DFT results

Within WC, a Zr_Hf× center (site 3 of 3) in orthorhombic SnZr4Hf3 (#25) (32-atom cell, from the pure elements) (remark: doubtful: it includes the strain energy of another functional's geometry) is found to have a ΔE_f of 0.00 eV.
A (100)-oriented surface of tetragonal ordered Sn0.5Si0.5O2 (#113) (9.1 Å film) was studied in HSE06+D3(BJ)-ATM, where its E_vac − E_CBM equals 5.03 eV.
A S_C center (site 1 of 3) in trigonal Zr3C2N (#162) (1 in 12) was studied in DFT-PBEsol, where its substitution energy equals -1.23 eV.
Within DFT-PBE, Cu substituting for Rh in RuRhAl2 (P4/mmm) (1 in 8) is found to have an electronic DOS in a window of about ±0.4 eV centered on the Fermi energy of 0.322 states/eV per atom.
A (111)-oriented surface of strontiofluorite (strontium fluoride) (16.6 Å film) was studied in rSCAN, where its theoretical E_gap equals 7.21 eV.
Ge substituting for Si (10-fold site) in CoNiSi4 (R-3m) (1 in 16) was studied in DFT-PBEsol, where its a equals 3.784 angstrom, its c-axis lattice parameter equals 18.55 angstrom, its doped-site bond distance d_avg, averaged over the 10 nearest neighbours equals 2.545 angstrom and its change in cell volume per atom equals 0.986 %.
Within rev-vdW-DF2, monoclinic ordered Sn0.5Ge0.5Se0.75Te0.25 (#6) is found to have a directionally averaged hole effective mass (harmonic mean) of 0.275 m₀.
Within DFT-PBE, hexagonal YLaH6O6 (#174) is found to have a theoretical E_gap of 4.09 eV.
monoclinic AgLiSe (#4) was studied in PET-OMat-S (machine-learned potential), where its min. optical phonon freq. at Γ (imag. as negative) equals 20.28 cm^-1.
Within PBE+D3(BJ), a Te_Se× center (next to 3 Mo) in trigonal ordered W0.5Mo0.5SeTe (#156) (24-atom cell) is found to have a mean radial displacement of the defect's first coordination shell (positive outward) of 0.051 angstrom and a greatest distance moved by any host atom of 0.051 angstrom.
Within DFT-PBE, hexagonal VTaN2 (#187) is found to have a Voigt–Reuss–Hill shear modulus of 236.3 GPa, a Young's modulus (Voigt–Reuss–Hill average) of 570.3 GPa, a stiffness matrix element C11 of 603.5 GPa, a stiffness matrix element C12 of 182.8 GPa, a stiffness matrix element C13 of 131.8 GPa and a stiffness matrix element C33 of 832.0 GPa.
orthorhombic AuCs3Ge4 (#59) was studied in MACE-MPA-0 (machine-learned potential), where its formation energy equals -0.29 eV per atom.
Within DFT-PBEsol, a (11-20)-oriented surface of rhombohedral SnPbSeTe (#160) (8.9 Å film) is found to have an E_vac − E_CBM of 3.89 eV.
Within DFT-PBE, a (001)-oriented surface of FeSi-type ruthenium monosilicide (#198) (16.6 Å film) is found to have an E_surf of 2.10 J/m^2.
Within PET-MAD-S 1.6 (machine-learned potential), orthorhombic Sc2AgNaTeSe3 (#47) is found to have a θ_D from the mean sound velocity of 319.6 K.
Within PBE+D2, an ultrathin sheet of 3R-molybdenum diselenide (4 layers) (remark: doubtful) is found to have an IP of 4.91 eV.
Within DFT (LDA), a Hf_W× center in trigonal WHfN (#157) (27-atom cell) is found to have a mean radial displacement of the defect's first coordination shell (positive outward) of 0.055 angstrom and a greatest distance moved by any host atom of 0.065 angstrom.
The (11-20) surface of SrCeO3 (P3m1) (3.8 Å film) was studied in SevenNet-0 (machine-learned potential), where its E_surf equals 0.67 J/m^2.
Within HSE06@PBE, a sheet of InGaSe2 (P63mc) (2 layers) (remark: doubtful) is found to have an IP of 5.80 eV.
As measured, PdSe2 (puckered pentagonal layered, Pbca) has a work function of 4.88 eV (film, 20 layers, Kelvin probe force microscopy). Within RPBE, a (001)-oriented surface of cubic palladium diselenide (#205) (9.2 Å film) is found to have a workfunction of 4.56 eV.
A (001)-oriented surface of tetragonal selenium monosulfide (#123) (13.7 Å film) was studied in DFT (LDA), where its mean nearest-neighbor separation equals 2.582 angstrom, its film thickness (nucleus to nucleus) equals 10.65 angstrom and its closest atom–atom distance equals 2.483 angstrom.
Within DFT-PBEsol, a Li_i× center in rhombohedral ordered Na0.5Li0.5Ta0.5Nb0.5O3 (#146) (40-atom cell, from the pure elements) (remark: doubtful: it includes the strain energy of another functional's geometry) is found to have a ΔE_f of -0.66 eV.
A (10-10)-oriented surface of wurtzite boron nitride (6.6 Å film) was studied in DFT-PBE, where its E_surf equals -0.61 J/m^2.
Within DFT (LDA), tetragonal ordered Zr0.5Ti0.5N (#123) is found to have an a of 3.096 angstrom and a c-axis lattice parameter of 4.374 angstrom.
Within PBE+D3(BJ), monoclinic SnVS3Se (#8) is found to have an average volume per atom of 20.6 Å³ per atom.
Within DFT-PBE, a (10-10)-oriented surface of rhombohedral ordered Sc0.5Al0.5N (#166) (4.4 Å film) is found to have an E_vac − E_CBM of 3.06 eV.
orthorhombic Ni2Co3La (#65) was studied in MACE-MPA-0 (machine-learned potential), where its Voigt–Reuss–Hill shear modulus equals 45.71 GPa, its Young's modulus (Voigt–Reuss–Hill average) equals 122.3 GPa, its max. Γ phonon freq. (computed cell) equals 246.3 cm^-1, its ν (Hill average) equals 0.338, its longitudinal wave speed c_L in a polycrystal equals 4.756 km s⁻¹ and its isotropic aggregate V_S equals 2.353 km s⁻¹.
monoclinic ordered Cd0.25Hg0.75Se0.25Te0.75 (#8) was studied in Stillinger-Weber (force field), where its bulk modulus K equals 45 GPa.
Within hybrid DFT (HSE06), monoclinic AlGa3N3P (#8) is found to have a theoretical maximum bandgap in the neighbourhood of the Fermi energy of 0.968 eV and a theoretical energy gap between occupied and unoccupied states of 0.968 eV.
Within DFT (r2SCAN), a Cu_Rh center in cubic Al4RhRu3 (#229) (1 in 4) is found to have an electronic DOS in a window of about ±0.4 eV centered on the Fermi energy of 0.600 states/eV per atom.
Within DFT-PBEsol, a (11-20)-oriented surface of rhombohedral NbTi2ZrN4 (#160) (6.1 Å film) is found to have an electronic DOS in a window of about ±0.2 eV centered on the Fermi energy of 0.529 states/eV per atom.
Within DFT-PBE, a (100)-oriented surface of orthorhombic InAu3 (#59) (7.1 Å film) (remark: doubtful: it includes the strain energy of another functional's geometry) is found to have an E_surf of 0.71 J/m^2.